DFT results

MACE-MPA-0 (machine-learned potential) predicts that L12 ScPt3 (Pm-3m) (remark: without LO-TO splitting) has a highest phonon wavenumber at q = 0 (without LO–TO splitting) of 213 cm^-1. DFT-PBEsol gives InAlN₂ (P3m1, no. 156) (under uniaxial strain of +1% in the [0001] direction, other dimensions fixed) (remark: without LO-TO splitting) a highest phonon wavenumber at q = 0 (without LO–TO splitting) of 693 cm^-1. DFT-r2SCAN predicts that NbP (I41md) (remark: without LO-TO splitting) has a highest phonon wavenumber at q = 0 (without LO–TO splitting) of 389 cm^-1. In the lab, it shows a highest zone-centre phonon of 391 cm⁻¹ (single crystal, Raman at room temperature). EAM (force field) predicts that PdFe (R3̄m, no. 166) (remark: without LO-TO splitting) has a highest phonon wavenumber at q = 0 (without LO–TO splitting) of 245 cm^-1. DFT-PBEsol gives SnGeSi₂O₈ (C2, no. 5) (remark: without LO-TO splitting) a highest phonon wavenumber at q = 0 (without LO–TO splitting) of 1073 cm^-1. PET-OMat-S (machine-learned potential) gives GaAl₂Sb₃ (P3m1, no. 156) (under 4 GPa) (remark: without LO-TO splitting) a highest phonon wavenumber at q = 0 (without LO–TO splitting) of 342 cm^-1. DFT-PBEsol predicts that GaCdInO₄ (R3m, no. 160) (under 7.5 GPa) (remark: without LO-TO splitting) has a highest phonon wavenumber at q = 0 (without LO–TO splitting) of 643 cm^-1. PET-MAD-S 1.6 (machine-learned potential) gives Zn₄WO₇ (F4̄3m, no. 216) (remark: without LO-TO splitting) a highest phonon wavenumber at q = 0 (without LO–TO splitting) of 799 cm^-1. DFT-PBEsol gives a sheet of SnO (remark: without LO-TO splitting) a highest phonon wavenumber at q = 0 (without LO–TO splitting) of 523 cm^-1. DFT-PBE predicts that ZnSe (P63mc) (on the lattice of ZnS) (remark: without LO-TO splitting) has a highest phonon wavenumber at q = 0 (without LO–TO splitting) of 263 cm^-1. As measured, unstrained ZnSe (zincblende, F-43m) has a highest zone-centre phonon of 207 cm⁻¹ (Raman scattering). DFT-PBEsol predicts that TiMo (Pm3̄m, no. 221) (remark: without LO-TO splitting) has a highest phonon wavenumber at q = 0 (without LO–TO splitting) of 249 cm^-1. DFT (LDA) predicts that a sheet of Ga₂TeSe (remark: without LO-TO splitting) has a highest phonon wavenumber at q = 0 (without LO–TO splitting) of 303 cm^-1. DFT-PBEsol predicts that CuSrH3 (Pm-3m) (remark: without LO-TO splitting) has a highest phonon wavenumber at q = 0 (without LO–TO splitting) of 1031 cm^-1. DFT-PBEsol gives Cs₃AgO (P6₃/mmc, no. 194) ((101̄0)-plane biaxial strain: -3%) (remark: without LO-TO splitting) a highest phonon wavenumber at q = 0 (without LO–TO splitting) of 330 cm^-1. PET-MAD-S 1.6+D3(BJ) (machine-learned potential) predicts that Sc₂GaB₃N₆ (Cm, no. 8) (remark: without LO-TO splitting) has a highest phonon wavenumber at q = 0 (without LO–TO splitting) of 1232 cm^-1. Buckingham (force field) predicts that rutile TiO2 (P42/mnm) (-1% biaxial strain in the (001) plane) (remark: without LO-TO splitting) has a highest phonon wavenumber at q = 0 (without LO–TO splitting) of 900 cm^-1. In experiments on unstrained TiO2 (rutile, P42/mnm), the highest zone-centre phonon is 826 cm⁻¹ (single crystal, B2g mode).